We ran PBE0 on tetragonal PbTiO3 (P4mm) and found that its calculated energy gap is 3.94 eV.
We ran r2SCAN meta-GGA on AlZnInO₄ (R3m) and found that its calculated energy gap is 2.41 eV.
We ran HSE06+SOC on h-boron nitride (P6₃/mmc) and found that its calculated energy gap is 4.85 eV. In the lab, it shows a band gap of 6.0 eV (hexagonal, direct).
We ran SCAN on IrPdNi2Si4 (Pm) (+2% biaxial strain in the (010) plane) and found that its calculated energy gap is 0.00 eV.
We ran PBEsol0 on ScCuS₂ (P3m1) (uniaxial strain ε = -2.4% along [0001]) and found that its calculated energy gap is 2.53 eV. When unstrained ScCuS2 (P3m1) is measured, the band gap is 2.05 eV (powder, diffuse reflection spectroscopy).
We ran GW (G0W0 from PBE) on ordered Hf₀.₅Zr₀.₂₅Ti₀.₂₅S₂ (P2/m) and found that its calculated energy gap is 1.19 eV.
We ran PBE0@PBE on ordered Sn₁.₅Ge₀.₅SiN₄ (Pm) (ε_biax = -1.6% in the (010) plane) and found that its calculated energy gap is 3.31 eV.
When AgAl₅S₈ (F-43m) (at p = 6 GPa) is calculated with HSE06 hybrid DFT, the calculated energy gap is 2.45 eV.
We ran GW (G0W0 from PBE) on cubic cesium tin triiodide (Pm-3m) and found that its calculated energy gap is 0.77 eV.
When a 2D sheet of CoPd₅Cl₂ is calculated with HSE06 hybrid DFT, the calculated energy gap is 0.00 eV.
When NaLiTa2O6 (R3) (+1.5% uniaxial strain along [0001]) is calculated with DFT-LDA, the calculated energy gap is 3.15 eV.
We ran PBE0 on double perovskite cesium silver indium bromide (at p = 3 GPa) and found that its calculated energy gap is 1.82 eV. When Cs2AgInBr6 (Fm-3m) at ambient pressure is measured, the optical gap is 2.36 eV (powder, diffuse reflectance).
When moschelite (mercury(I) iodide) (at p = 2 GPa) is calculated with PBE0@PBE, the calculated energy gap is 2.25 eV. When HgI (I4/mmm) is measured, the band gap is 2.37 eV (at 300 K, by optical absorption, on a single crystal).
We ran PBE0 on dirubidium oxide (R-3m) (fixed Cs₂O cell) and found that its calculated energy gap is 1.46 eV.
When TaWSe₂Te₂ (P3m1) (ε_biax = +1.5% in the (0001) plane) is calculated with PBE+D3(BJ), the calculated energy gap is 0.00 eV.
When Ti₂CN (P4/mmm) is calculated with WC, the calculated energy gap is 0.00 eV.
We ran DFT-LDA on zirconium tetraiodide (P-43m) and found that its calculated energy gap is 2.40 eV.
We ran DFT (PBE) on a 2D sheet of Sn₂PtS₄Se₂ and found that its calculated energy gap is 1.47 eV.
When zinc(II) selenide (P4/nmm) is calculated with GW (G0W0 from PBEsol), the calculated energy gap is 2.50 eV. Experimentally, ZnSe (F-43m) has a band gap of 2.7 eV (p-type).
When Pb₂TiNbSe₆ (P-3m1) is calculated with DFT (PBE), the calculated energy gap is 0.00 eV.
We ran GW (G0W0 from PBEsol) on MgZnO2 (P3m1) (-0.75% biaxial strain in the (0001) plane) and found that its calculated energy gap is 3.61 eV. Experimentally, MgZnO2 (alloy, P63mc) has a band gap of 4.5 eV (film).
We ran DFT (PBEsol) on Sn2GeTe3 (P-3m1) (-1% biaxial strain in the (0001) plane) and found that its calculated energy gap is 0.00 eV.
We ran HSE06@PBE on LaYAl₂O₆ (Fm-3m) and found that its calculated energy gap is 4.90 eV.
We ran vdW-DF-C09 on NbMoO5 (Amm2) and found that its calculated energy gap is 0.00 eV.